How well do first-principles methods describe CH14CoN11O7 (I41md)?

### Volume
| source | value | notes |
|---|---|---|
| r²SCAN+rVV10 | 8.42 Å³/atom | calculated |
| lab | 8.76 Å³/atom | 133 K, diffraction |